Computed values

## trigonal Lu2Pt3PdGa2 (P3m1, trigonal)
PBEsol results
average volume per atom: 17.7 Å3/atom

## orthorhombic In2O3 (Cmcm, orthorhombic)
r²SCAN results
average volume per atom: 11.9 Å3/atom
measured: In2O3 (R-3c): volume 12.61 Å³/atom (diffraction)

## MgCd2ZnSe4 (P1)
PET-OMAD-S+D3(BJ) (machine-learned potential) results
average volume per atom: 25.3 Å3/atom

## V4IrNi3 (R-3m)
PBEsol results
average volume per atom: 12.3 Å3/atom

## monoclinic C7H6Cl4N2O2 (Cc, monoclinic), under 4 GPa
LDA results
average volume per atom: 10.4 Å3/atom
measured: C7H6Cl4N2O2 (Cc) at ambient pressure: volume 13.28 Å³/atom (295 K, diffraction)

## cubic AuSn (Pm-3m, cubic)
PBEsol results
average volume per atom: 21.2 Å3/atom
measured: AuSn (P63/mmc): volume 22.35 Å³/atom (diffraction)

## δ-Al3Ni2 (P-3m1)
rMS-RPBEl results
average volume per atom: 13.7 Å3/atom

## triclinic C18H16N2O4 (P-1, triclinic), -3% (100) biaxial strain
r2SCAN+D3(BJ) results
average volume per atom: 9.0 Å3/atom
measured: unstrained C18H16N2O4 (P-1): volume 9.92 Å³/atom (293 K, diffraction)